Simulation summary

DFT (r2SCAN) predicts that orthorhombic PrPd2Ge (Pnma) has a width of the hyperbolic frequency range of 0.00 eV and a mean imaginary part of the interband dielectric function from 800 to 2500 nm of 31. DFT (r2SCAN) predicts that tetragonal RaZrN2 (P4/nmm) has a ΔE(VB1–VB2) of 0.00 eV. hybrid DFT (HSE06) gives monoclinic Na5TeO6 (C2/m) a theoretical minimum direct band gap of 0.49 eV. DFT (r2SCAN) gives Heusler Co2FeGa an electronic density of states at the Fermi level N(EF) of 0.34 per eV per atom. r2SCAN+rVV10 gives Ra4SbBr4 (C2/m) a theoretical E_gap with SO coupling of 0.00 eV. DFT (r2SCAN) gives rhombohedral Mn4Co8Ge3Si (R-3m) an atomic volume of 11.3 A^3/atom. r2SCAN+rVV10 gives tetragonal LiLaSb2 (P4/nmm) a reflectance (λ = 450 nm) of 44 %, a reflectance (λ = 550 nm) of 37 %, a reflectance (λ = 633 nm) of 37 % and a reflectance (λ = 650 nm) of 36 %. r2SCAN+rVV10 gives hexagonal KTi3Bi5 (P6/mmm) a zz component of the K electric-field-gradient tensor in its principal axis system of 0.36 ×10²¹ V/m², a K-site field-gradient asymmetry parameter of 0.00, a K NQCC (absolute value) of 0.518 MHz, a highest K NQR frequency of 0.259 MHz, a zz component of the Ti electric-field-gradient tensor in its principal axis system of -6.06 ×10²¹ V/m² and a Ti-site field-gradient asymmetry parameter of 0.41. hybrid DFT (HSE06) gives monoclinic NaCoVSe3 (P2_1/m) a theoretical minimum direct band gap of 0.87 eV. DFT (r2SCAN) gives orthorhombic Sr3In4Sn4 (Immm) a worst-axis ρ0λ of 52.9 ×10⁻¹⁶ Ω m². DFT (r2SCAN) predicts that Ti3ZnC (Pm-3m) has a shear modulus of 117 GPa, a Young's modulus of 282 GPa, a lateral contraction ratio ν of 0.21, a crystal density of 5.14 g cm⁻³, a K of 160 GPa and a universal anisotropic index of 0.23. r2SCAN+rVV10 shifted to the HSE06 gap gives monoclinic GaSbI (C2/m) a refractive index n for 589 nm light polarised almost normal to the a–b plane of 2.90, a refractive index along the b axis at 589 nm of 3.33 and a refractive index at 589 nm for light polarized at 5° to a of 4.22. DFT (r2SCAN) gives tetragonal Ag2CuGaSe4 (I-4) an Ag 4d projected DOS at the Fermi level (states/eV per Ag atom) of 0.45, a Cu 3d projected DOS at the Fermi level (states/eV per Cu atom) of 0.96, a Ga 4s projected DOS at the Fermi level (states/eV per Ga atom) of 0.012, a Ga 4p projected DOS at the Fermi level (states/eV per Ga atom) of 0.054 and a Se 4p projected DOS at the Fermi level (states/eV per Se atom) of 1.15. hybrid DFT (HSE06) gives monoclinic LiMoF6 (C2/m) a theoretical minimum direct band gap of 2.20 eV. DFT (r2SCAN) gives YSc2Pt2In3 (Amm2) an In 5s PDOS per atom integrated over occupied states of 1.2, a normalized first moment of the occupied In 5s projected density of states about EF of -5.81 eV, an In 5p PDOS per atom integrated over occupied states of 2.3 and a normalized first moment of the occupied In 5p projected density of states about EF of -2.71 eV. DFT (r2SCAN) predicts that tetragonal Ag12ZnSn3 (P4/mmm) has an E_form of 0.04 eV per atom. r2SCAN+U predicts that orthorhombic KMnF3 (Imma) has an atomic volume of 14.7 A^3/atom. Measurements on KMnF3 (Pm-3m) find a volume of 14.65 Å³/atom (293 K, diffraction). DFT (r2SCAN) predicts that monoclinic LaPd8P2 (C2/m) has an atomic volume of 16.3 A^3/atom. hybrid DFT (HSE06) gives monoclinic Rb2N2F (C2/m) a theoretical band gap of 1.32 eV. DFT (r2SCAN) gives tetragonal Mg5AuZn4 (P4/mmm) an avg. Bader charge (Mg) of 1.56 e, an avg. Bader charge (Au) of -1.89 e and an avg. Bader charge (Zn) of -1.48 e. r2SCAN+rVV10 gives monoclinic Sc3Te4 (C2/m) an electronic density of states at the Fermi level N(EF) of 0.33 per eV per atom. DFT (r2SCAN) predicts that orthorhombic EuDyCuS3 (Pnma) (remark: 4f levels left out; 4f moments left out) has a ∂Eg/∂p of -10.9 meV/GPa, a theoretical V(dE_g/dV) of 0.66 eV, a theoretical change in the smallest direct energy gap per unit volumetric strain of 0.65 eV, a volume scaling exponent of the magnetic moment of 0.04 and a K of 60.6 GPa. r2SCAN+rVV10 shifted to the HSE06 gap gives Cs5SbS4Br2 (Amm2) a refractive index along the a axis at 589 nm of 1.85, a refractive index along the b axis at 589 nm of 1.83 and a refractive index n in the crystallographic c direction at λ = 589 nm of 1.84. DFT (r2SCAN) gives monoclinic Li4ZnNpO6 (C2) a me* of 8.70 m0.